| Crystal | Space group | Case | Theory | Remark | Result | experiment |
|---|---|---|---|---|---|---|
| InCrF3 | P3121 | - | r²SCAN+rVV10 | - | maximum local magnetic moment 3.08 μ_B; net magnetization 0.63 T; FM stabilisation energy against the most favourable competing order 21 meV per magnetic atom | - |
| trigonal Mo2GdCsO8 | P-3m1, #164 | - | DFT-PBE | - | volume 23 Å³ per atom | Mo2GdCsO8 (P2/c): volume = 16.25 Å³/atom (300 K, diffraction) |
| Ca5Sb3 | Pnma | - | r²SCAN+rVV10 | the magnetic order is undecided | total magnetic moment per atom 0.1 Bohr magnetons per atom | - |
| cubic CuCs2SbCl6 | - | - | HSEsol | - | theoretical minimum direct band gap 2.88 eV; theoretical band gap including spin-orbit coupling 1.63 eV; crystallographic density D_x 4.03 g cm⁻³; E_compound − E_competing phases 26 meV per atom | CuCs2SbCl6 (double perovskite, Fm-3m): optical gap = 1.5 eV (film, 298 K, direct, UV-Vis Tauc plot) |
| tetragonal Mn2LuSi2 | I4/mmm, #139 | - | DFT-PBE | - | crystallographic density D_x 7.46 g cm⁻³; E_compound − E_competing phases -74 meV per atom; cohesive energy 4.82 eV/atom; D(E_F) 0.48 per eV per atom | - |
| cubic Ba2TlIO6 | Fm-3m, #225 | - | DFT-r2SCAN | - | formation energy from the elements -1.7 eV/atom | - |
| tetragonal CrS (chromium(II) sulfide) | P42/mmc, #131 | - | DFT-r2SCAN | - | formation energy from the elements -0.8 eV/atom | CrS (phase not stated): formation enthalpy = -37.2 kcal/mol, or -0.807 eV/atom (298 K) |
| tetragonal Co2LaBaO6 | P4/nmm, #129 | - | DFT-r2SCAN | - | formation energy from the elements -2.2 eV/atom | - |
| trigonal SnLi8As | P-3m1, #164 | spin polarisation off | DFT-PBE | - | formation energy from the elements -0.4 eV/atom | - |
| cubic PtMnF6 | Fm-3m, #225 | transition: Néel | r²SCAN+U fit to orders, Monte Carlo | - | T_N (fit to magnetic configurations) 61 K | - |
| orthorhombic HgCu2S2 | Amm2, #38 | - | DFT-r2SCAN | - | volume 19 Å³ per atom | - |
| tetragonal Be2MgH6 | I4/mcm, #140 | - | DFT-r2SCAN | - | total magnetic moment per atom 0.0 Bohr magnetons per atom | - |
| monoclinic Cr3F7 | C2/m, #12 | - | r²SCAN+U | - | crystallographic density D_x 3.70 g cm⁻³ | - |
| monoclinic ZnV2O6 (zinc metavanadate) | C2/m, #12 | - | DFT-PBE | - | volume 13 Å³ per atom | ZnV2O6 (C2): volume = 11.07 Å³/atom (diffraction) |
| monoclinic Mn3F7 | Cc, #9 | - | r²SCAN+U | - | maximum local magnetic moment 4.13 μ_B; net magnetization 0.00 T; FM stabilisation energy against the most favourable competing order -7 meV per magnetic atom | - |
| tetragonal TiBrF3 | P4/mmm, #123 | - | DFT-HSE06 | - | theoretical minimum direct band gap 1.04 eV | - |